DFT results

VMoN2 (P-3m1) by SCAN+rVV10 → mean atomic volume 9.2 Å^3/atom
WNi3 (I4/mmm) by MACE-MPA-0 (machine-learned potential) → mean atomic volume 12.0 Å^3/atom
BaCaSb (P4/nmm) by DFT-PBEsol → mean atomic volume 35.6 Å^3/atom
InB5Sb6 (P3m1) by DFT-PBEsol → mean atomic volume 20.3 Å^3/atom
L12 TiPd3 (Pm-3m) by DFT-r2SCAN → mean atomic volume 14.7 Å^3/atom [experiment: volume = 13.94 Å³/atom (diffraction)]
Ba2Mg2P2O (P6_3/mmc) by DFT-PBEsol → mean atomic volume 23.1 Å^3/atom
SrMg3Cu2 (P6/mmm) by PET-OMat-S (machine-learned potential) → mean atomic volume 22.3 Å^3/atom
Ga4NP2Bi (Pmm2) by N12 → mean atomic volume 20.0 Å^3/atom
WPt8 (I4/mmm) by r²SCAN+SOC → mean atomic volume 15.3 Å^3/atom
RbKPdBr4 (Pmmm), at 3 GPa by DFT-PBEsol → mean atomic volume 29.4 Å^3/atom
InTe (R3m), -1.5% biaxial strain in the (0001) plane by r²SCAN+D4 → mean atomic volume 35.6 Å^3/atom [experiment: unstrained InTe (Fm-3m): volume = 29.22 Å³/atom (diffraction)]
W2N (P6_3/mmc) by SevenNet-0 (machine-learned potential) → mean atomic volume 12.3 Å^3/atom
ordered Mg0.25Cd0.75Se0.25Te0.75 (Pmm2), -2% uniaxial strain along [010] by PET-MAD-S 1.6 (machine-learned potential) → mean atomic volume 32.8 Å^3/atom
Ag2CdGeS4 (I-4) by DFT-PBEsol → mean atomic volume 22.3 Å^3/atom
InAuSn (F-43m) by OFR2 → mean atomic volume 23.9 Å^3/atom
MnTe (Cmc21), +0.8% uniaxial strain along [100] by DFT-HSE06 → mean atomic volume 32.5 Å^3/atom [experiment: unstrained MnTe (P63/mmc): volume = 25.08 Å³/atom (diffraction)]
B2Al3N3P2 (R3m) by r²SCAN+SOC → mean atomic volume 11.4 Å^3/atom
CaLaSi2 (Amm2) by DFT-PBEsol → mean atomic volume 23.8 Å^3/atom
Mg2LaYPd2Si4 (C222) by DFT-HSE06 → mean atomic volume 18.5 Å^3/atom
Ti2Co3NiAl6 (I4mm), at 3 GPa by PET-OMAD-S (machine-learned potential) → mean atomic volume 12.6 Å^3/atom
FeIr3 (P4/mmm) by DFT-PBEsol → mean atomic volume 13.4 Å^3/atom
O (C2/m) by rev-vdW-DF2 → mean atomic volume 11.8 Å^3/atom
BeZn2O3 (Imm2) by SCAN+rVV10 → mean atomic volume 9.8 Å^3/atom
Cs2BaMnBr6 (P-3m1) by DFT-r2SCAN → mean atomic volume 41.8 Å^3/atom
ZrTaSi (P4/nmm) by PET-OMat-S (machine-learned potential) → mean atomic volume 18.3 Å^3/atom
A15 Ti3Pt by HSEsol+SOC → mean atomic volume 15.3 Å^3/atom [experiment: volume = 15.91 Å³/atom (diffraction)]
Sc2BN3 (C2/m) by r²SCAN+D3(BJ)-ATM → mean atomic volume 10.7 Å^3/atom
Co3N (P6322) by MACE-MPA-0 (machine-learned potential) → mean atomic volume 9.4 Å^3/atom
ScTiAg (P4/nmm) by PET-OMAD-S (machine-learned potential) → mean atomic volume 18.6 Å^3/atom
Ti5Si (Cmmm) by GAM → mean atomic volume 15.8 Å^3/atom
ScGe2 (Cmcm) by DFT-PBEsol → mean atomic volume 17.8 Å^3/atom
ordered Na0.5Li1.5BeS2 (Cm), at 4 GPa by DFT-HSE06 → mean atomic volume 14.5 Å^3/atom